rSCAN run on PdMg₂O₄ (Cmmm) finished: calculated smallest valence-to-conduction band gap at the same k-point = 1.997 eV
HISS run on Sr3Ti2HfO9 (P-3m1) finished: calculated smallest valence-to-conduction band gap at the same k-point = 4.823 eV
GGA-PBEsol run on Sr₄CaSe₃S₂ (Cm) finished: calculated smallest valence-to-conduction band gap at the same k-point = 2.448 eV
HSE run on Sn₃SiGe₄ (Pmm2), external pressure of 3 GPa (remark: doubtful) finished: calculated smallest valence-to-conduction band gap at the same k-point = 0.286 eV
r2SCANh run on wurtzite boron phosphide, +3% strain applied along the [112̄0] axis finished: calculated smallest valence-to-conduction band gap at the same k-point = 3.129 eV; vs lab value: BP (F-43m): smallest direct gap 4.25 eV (film, photo- and electroreflectance)
HSE run on CsBrF2 (R-3m) finished: calculated smallest valence-to-conduction band gap at the same k-point = 4.896 eV
HSE06@PBE run on CuAu-ordered AlGaN₂, external pressure of 16 GPa finished: calculated smallest valence-to-conduction band gap at the same k-point = 4.803 eV
LDA run on MgSr₂Se₃ (P3̄m1) finished: calculated smallest valence-to-conduction band gap at the same k-point = 2.335 eV
HSE run on RbSr₂NaCl₆ (R3) finished: calculated smallest valence-to-conduction band gap at the same k-point = 6.597 eV
GW (G0W0 from r2SCAN) run on Mg2SeTe (I-42d), -1.5% biaxial strain in the (100) plane finished: calculated smallest valence-to-conduction band gap at the same k-point = 3.978 eV
PBE0 run on rock-salt CdS (Fm-3m), +1% uniaxial strain along [111], other dimensions held finished: calculated smallest valence-to-conduction band gap at the same k-point = 3.104 eV; vs lab value: unstrained CdS (P63mc): band gap 2.42 eV (bulk)
PBE0 run on Al₂GaInN₄ (C2/m), external pressure of 4 GPa finished: calculated smallest valence-to-conduction band gap at the same k-point = 4.441 eV
HSE run on PNO (P32) finished: calculated smallest valence-to-conduction band gap at the same k-point = 7.422 eV
HSEsol run on Al₂AgLiTe₄ (I4̄) finished: calculated smallest valence-to-conduction band gap at the same k-point = 2.764 eV, orientationally averaged effective hole mass (harmonic average) = 0.421 m₀, Hill-averaged shear modulus G_H = 16.43 GPa, Hill-averaged Young's modulus = 43.35 GPa, C11 = 54.86 GPa, C12 = 30.59 GPa
B1WC run on BiSbAlS4Br (Cm) finished: calculated smallest valence-to-conduction band gap at the same k-point = 2.353 eV
HISS run on Al₃InN₄ (Amm2) finished: calculated smallest valence-to-conduction band gap at the same k-point = 3.995 eV